Simulation summary

crystal; symmetry; system; theory; remark; calculated band gap Eg [eV]; measured
HfTaW2Si2; Fmm2; (110) surface, 6.5 Å film; HSE06; -; 0.00; -
Cl4KTl (001); I4_1/a, no. 88; 15.1 Å thick film; r²SCAN; -; 2.90; -
HgMgSTe3Zn2; Pm, no. 6; -; TPSSh; -; 1.02; -
Mo3Ti (010); Cmmm, no. 65; 4.5 Å thick film; HSEsol; -; 0.00; -
PtIn5; I4/mcm; (110) surface, 7.0 Å film; vdW-DF-C09; -; 0.00; -
Cs2PtF6; P-3m1; (11-20) surface, 12.4 Å film; HSE06; -; 4.48; -
RbLaS2; R-3m; (11-20) surface, 4.3 Å film; GW (G0W0 from r2SCAN); doubtful; 5.49; RbLaS2 (R-3m): band gap = 3.84 eV (doped, band edge in photoluminescence excitation)
L12 Pt3Zr (111); Pm-3m, no. 221; 9.2 Å thick film; optB86b-vdW; -; 0.00; -
AgLaPb; P6_3mc, no. 186; -; HISS+SOC; -; 0.00; -
AsNa2Tl (010); P2_1/m, no. 11; 9.1 Å thick film; HSE06; -; 0.69; -
CuPtZr4; -; (100) thin film, approx. thickness 10 Å, Hf instead of the outermost Zr; HSE06; -; 0.00; -
WMo4Si3; I4/mcm; (101) surface, 4.4 Å film; HSE06; -; 0.00; -